HSE06@PBE predicts that clinoenstatite (MgSiO3) (P21/c) (+2.25% shear strain between [010] and [001]) has a computed smallest direct gap of 6.490 eV. Experiment gives unstrained MgSiO3 (enstatite, Pbca) a band gap of 8.8 eV (300 K, normal-incidence specular reflectance). GW (G0W0@LDA) predicts that Al<sub>3</sub>P<sub>2</sub>As (P3m1, No. 156) ((0001) biaxial strain, ε<sub>∥</sub> = -2.4%, ε<sub>⊥</sub> = 0) has a computed smallest direct gap of 2.987 eV. PBE+D3 gives LiInPCl (R3m) (at 4 GPa) a computed smallest direct gap of 1.409 eV. PBE+D3 predicts that ordered Mg<sub>0.5</sub>Zn<sub>0.5</sub>O (P3m1, No. 156) (+2% (10-10) biaxial strain) has a computed smallest direct gap of 1.735 eV. In experiments on Mg0.5Zn0.5O (alloy, P63mc), the band gap is 4.5 eV (film). WC predicts that BAl<sub>2</sub>N<sub>3</sub> (P3m1, No. 156) (at p = 9 GPa) has a computed smallest direct gap of 3.961 eV. r²SCAN gives AlScN2 (C2/m) a computed smallest direct gap of 2.164 eV. HSE06 predicts that a nanosheet of GeS has a computed smallest direct gap of 2.644 eV. LAK gives HfZrO4 (P21/c) a computed smallest direct gap of 4.319 eV. PW91 gives Li2TaNbO6 (C2) (+3% uniaxial strain along [001], other dimensions held) a computed smallest direct gap of 3.979 eV. optB88-vdW predicts that Ba<sub>10</sub>N<sub>5</sub>ClBr<sub>4</sub> (R-3m, No. 166) (+2.25% [11-20] uniaxial strain) has a computed smallest direct gap of 1.116 eV. revPBE gives a nanosheet of PtTe<sub>2</sub> (in-plane strain: +4%, biaxial) a computed smallest direct gap of 0.641 eV. HSEsol predicts that SnPbBi<sub>2</sub>O<sub>6</sub> (R-3, No. 148) has a computed smallest direct gap of 2.712 eV.